1. MgCd4Zn3O8 in Pm, Ga substituting for Cd (site 2 of 4), 12.5% Ga: LDA computed max. energy gap near E$_{F}$ 0.239 eV, computed energy separation between the highest filled and lowest empty states 0.000 eV
2. ordered GeS$_{0.5}$Se$_{0.5}$, V$_\text{Se}^{0}$ defect in a sheet, 32-atom simulation cell: PBE0@PBE computed max. energy gap near E$_{F}$ 2.011 eV, computed energy separation between the highest filled and lowest empty states 2.011 eV
3. CsTlPb2F6 in R3, neutral Pb vacancy (site 1 of 2), 30-atom cell: r²SCAN computed max. energy gap near E$_{F}$ 2.845 eV, computed energy separation between the highest filled and lowest empty states 0.611 eV
4. ordered MoS$_{1.5}$Se$_{0.5}$ in P3m1: HSE06@PBE computed max. energy gap near E$_{F}$ 1.216 eV, computed energy separation between the highest filled and lowest empty states 1.216 eV [lab value: MoS1.5Se0.5 (alloy, P63/mmc): optical gap 1.79 eV (1 layer, photoluminescence)]